{"formula": "orthorhombic Fe₃C", "sg": "#62", "case": "-2.4% biaxial strain parallel to (001)", "xc": "revPBE", "magnetic moment per atom [Bohr magnetons per atom]": 1.34, "observed": "unstrained Fe3C (cementite, Pnma): saturation moment per atom 1.2 μB (291 K, average per Fe atom at 18 C)"}
{"formula": "trigonal Cd₂FeClBr₅", "sg": "#156", "xc": "DFT-LDA", "magnetic moment per atom [Bohr magnetons per atom]": 0.44}
{"formula": "bcc Fe", "sg": "Im-3m", "xc": "DFT-LDA", "magnetic moment per atom [Bohr magnetons per atom]": 2.19, "observed": "saturation moment per atom 2.2 μB (bcc)"}
{"formula": "high-temperature hexagonal CsCuCl₃", "case": "under 0.5 GPa pressure", "xc": "GGA-PBE", "magnetic moment per atom [Bohr magnetons per atom]": 0.20}
{"formula": "hexagonal MoFeSn", "sg": "#194", "case": "-3% biaxial strain parallel to (0001)", "xc": "GGA-PBEsol", "magnetic moment per atom [Bohr magnetons per atom]": 0.00}
{"formula": "rhombohedral LaInNi₂O₆", "sg": "#146", "xc": "WC", "magnetic moment per atom [Bohr magnetons per atom]": 0.08}
{"formula": "inverse trirutile Mn₂TeO₆", "sg": "#136", "xc": "PBE+U", "magnetic moment per atom [Bohr magnetons per atom]": 0.89}
{"formula": "tetragonal MnP₄", "sg": "#139", "case": "initial space group: Immm", "xc": "GGA-PBE", "remark": "not the ground state", "magnetic moment per atom [Bohr magnetons per atom]": 0.30}
{"formula": "RuFe2Pt", "sg": "P4/mmm", "case": "+0.8% uniaxial strain along [110]", "xc": "GGA-PBEsol", "magnetic moment per atom [Bohr magnetons per atom]": 0.00}
{"formula": "CrSe2", "sg": "P-3m1", "case": "+3% biaxial strain in the (0001) plane", "xc": "r²SCAN", "magnetic moment per atom [Bohr magnetons per atom]": 0.78}
{"formula": "orthorhombic VNI", "sg": "#65", "case": "under 6 GPa pressure", "xc": "HSEsol", "magnetic moment per atom [Bohr magnetons per atom]": 0.17}
{"formula": "cubic CrAl₃", "sg": "#221", "case": "at the lattice parameters of CrIr₃", "xc": "GGA-PBE", "magnetic moment per atom [Bohr magnetons per atom]": 0.62}